First-principles data

Crystal; Symmetry; Case; Theory; Remark; Calculated band gap [eV]; experiment
AuBiNb2O6; Pmm2; biaxial ε∥ = -3%, (100) plane; PBEsol; -; 0.70; -
hexagonal barium diiodide; -; -; PBE+D3; -; 3.05; -
Mg3GeO4; Cm; at 3 GPa; HSE06@PBE; -; 3.11; -
W2NbC3; P-3m1; -; LDA; -; 0.00; -
ordered Ta0.5Nb0.5P; P-6m2; -; PBE+rVV10L; -; 0.00; -
4H-carborundum; -; -; AM05; -; 2.12; band gap 3.27 eV (4-layer polytype, optical)
ordered Ge0.5Si0.5O2; P63; pressurized to 12 GPa; PBE0@PBE; -; 7.23; -
W2SSeTe2; P3m1; -3% biaxial strain in the (0001) plane; r2SCAN+D3(BJ); -; 0.70; -
Zr4HfS10; Immm; -; r²SCAN; doubtful: the gap is so narrow that the bands may be crossed or inverted; 0.11; -
ordered Hf0.25Zr0.75Se2; R-3m; -; r²SCAN; -; 0.00; -
LiAg2Al2; P4/nmm; -; PBE+D3(BJ); -; 0.00; -
indium monophosphide; -; [110] axis strained uniaxially by -3%; GLLB-SC; -; 1.03; unstrained InP (zincblende, F-43m): band gap 1.34 eV (300 K)
ordered W0.5Mo0.5STe; Cm; biaxial ε∥ = -0.75%, (100) plane; GW (G0W0@PBEsol); -; 1.25; -
ordered AlAs0.5P0.5; R3m; +1.5% biaxial strain in (11-20), no Poisson relaxation; PBE0; -; 2.64; -
KLaTi2O6; I-42m; biaxial ε∥ = +0.8%, (001) plane; PBE; -; 1.86; -
Cu2InGaO4; P2/m; -3% uniaxial strain along [100]; LDA; -; 0.76; -
γ-Si3N4; Fd-3m; -0.75% biaxial strain in the (001) plane; r2SCAN+D3(BJ); -; 4.04; unstrained Si3N4 (cubic spinel, Fd-3m): band gap 4.8 eV (powder, soft X-ray absorption and emission spectroscopy)
ordered Cs0.5Li0.5TaO3; Fm-3m; pressurized to 2.5 GPa; r²SCAN; -; 2.59; -
K2Na2OI2; I4/mmm; pressurized to 4 GPa; r2SCAN+D3(BJ); -; 2.18; -
Ga6P5As; P3m1; -1% biaxial strain in the (0001) plane; PBE; -; 1.07; -
ordered Si0.5Ge2.5N4; Pm; under +1.5% shear between [010] and [001]; PBE; -; 2.15; -
AlGaO3; R3c; +2.4% biaxial strain in the (0001) plane; PBE0; -; 6.29; AlGaO3 (alloy, R-3c): band gap 6.45 eV (film, XPS energy-loss onset)
Li2SnN2; P-3m1; -; GW (G0W0@PBEsol); -; 2.97; -
TiGe2O6; C222; on the lattice of SnGe2O6; PBE; -; 3.65; -